Lattice constant a: calculated and measured

HoTiGe (P4/nmm)
- expt.: 4.015 Å (diffraction)
- expt.: 4.015 Å (diffraction)
- expt.: 4.018 Å (powder X-ray diffraction)
- calculated, GGA-PBEsol: 4.016 Å

hcp Ho (P63/mmc)
- expt.: 3.58 Å (293 K)
- calculated, LDA: 3.454 Å
- calculated, AM05: 3.543 Å
- calculated, revPBE+D3: 3.548 Å
- calculated, HSE: 3.599 Å
- calculated, r²SCAN: 3.575 Å

Sr3Hg2 (P4/mbm)
- expt.: 8.883 Å (U3Si2 type)
- calculated, GGA-PBE: 9.112 Å

UPd2Ge2 (I4/mmm)
- expt.: 4.2 Å (ThCr2Si2 type)
- calculated, GGA-PBEsol: 4.082 Å

Cs2PtCl6 (Fm-3m)
- expt.: 10.2 Å (K2PtCl6 type)
- expt.: 10.19 Å (cubic, powder X-ray diffraction)
- expt.: 10.215 Å (cubic)
- calculated, HSE: 10.49 Å
- calculated, GGA-PBE: 10.58 Å

Mn2CoSn (F-43m)
- expt.: 6.059 Å (polycrystal, powder XRD)
- calculated, r²SCAN: 6.204 Å
- calculated, GGA-PBE: 6.129 Å

Cs5P5Se12 (P-4)
- expt.: 13.968 Å (292 K, diffraction)
- calculated, PBE0: 14.29 Å
- calculated, GGA-PBE: 14.36 Å
- calculated, GGA-PBEsol: 13.87 Å
- calculated, vdW-DF2: 14.44 Å
- calculated, r²SCANh: 14.17 Å

BaYFe2O5 (P4/mmm)
- expt.: 3.925 Å (diffraction)
- calculated, GGA-PBEsol: 3.849 Å

Na2Te (Fm-3m)
- expt.: 7.32 Å (CaF2 type)
- expt.: 7.33 Å (CaF2 type)
- expt.: 7.31 Å (fluorite, X-ray diffraction)
- calculated, revPBE+D3: 7.143 Å
- calculated, HSE06+D3: 7.071 Å
- calculated, PBE0: 7.279 Å
- calculated, HSE: 7.279 Å
- calculated, vdW-DF-cx: 7.321 Å

CaBe2Ge2-type SrPd2Sb2
- expt.: 4.649 Å (room-temperature form, CaBe2Ge2 type)
- expt.: 4.637 Å (CaBe2Ge2 type, polycrystal, 298 K, 1.9 K superconducting phase (HSP), powder XRD)
- expt.: 4.653 Å (CaBe2Ge2 type, polycrystal, 298 K, 1.4 K superconducting phase (LSP), powder XRD)
- calculated, r²SCAN: 4.676 Å

MnAl2O4 spinel (Fd-3m)
- expt.: 8.27 Å (galaxite (spinel))
- expt.: 8.28 Å (spinel)
- calculated, HSE: 8.192 Å
- calculated, LDA: 8.093 Å
- calculated, r²SCAN0: 8.152 Å
- calculated, BEEF-vdW: 8.293 Å
- calculated, GGA-PBEsol: 8.184 Å

Y3CuSiSe7 (P63)
- expt.: 10.269 Å (hexagonal)
- calculated, r²SCAN: 10.31 Å